Calculated properties

PET-OMat-S (machine-learned potential) gives Ca6SeTeS4 in C2 a formation energy from the elements of -2.02 eV atom⁻¹. MACE-MPA-0 (machine-learned potential) predicts that PbFCl-type terbium oxychloride has a formation energy from the elements of -3.22 eV atom⁻¹. When it is measured, the formation enthalpy is -981.8 kJ/mol (powder, average of published experimental values). optPBE-vdW predicts that Mo2ReMnNb8 in C2/m (remark: doubtful: it includes the strain energy of another functional's geometry) has a formation energy from the elements of -0.14 eV atom⁻¹. DFT-r2SCAN gives Sn4Sc3Si in P-6 a formation energy from the elements of -0.42 eV atom⁻¹. DFT-PBEsol predicts that ZnCoSrP in P4/nmm has a formation energy from the elements of -0.61 eV atom⁻¹. PET-OMat-S (machine-learned potential) gives Lu4C3 in I-43d a formation energy from the elements of -0.40 eV atom⁻¹. PET-OMat-S (machine-learned potential) gives ZnNi2Mo in P4/mmm a formation energy from the elements of -0.15 eV atom⁻¹. DFT (LDA) predicts that ordered Cd0.25Zn0.75Se0.75Te0.25 in R3m (remark: doubtful: it includes the strain energy of another functional's geometry) has a formation energy from the elements of -0.53 eV atom⁻¹. MACE-MPA-0 (machine-learned potential) predicts that SnNb2 in I4/mmm has a formation energy from the elements of -0.14 eV atom⁻¹. DFT-r2SCAN gives Au2YMg2 in I4/mmm a formation energy from the elements of -0.67 eV atom⁻¹. DFT-r2SCAN gives Zn2Ag3Mg3 in Immm a formation energy from the elements of -0.14 eV atom⁻¹. DFT (LDA) predicts that AlRuTa8C6 in P-6m2 has a formation energy from the elements of -0.62 eV atom⁻¹.